Simulation summary

Compound, Space group, Method, Volume per atom [Å³/atom], expt.
wurtzite AlSb, P63mc, r2SCAN+rVV10, 29.2, AlSb (F-43m): volume = 28.86 Å³/atom (diffraction)